Calculated properties

19H-silicon carbide (under biaxial strain of +1% in the (10-10) plane) was studied in Tersoff (force field), where its mean atomic volume equals 10.3 A^3/atom. In the lab, unstrained SiC (P3m1) shows a volume of 10.34 Å³/atom (diffraction).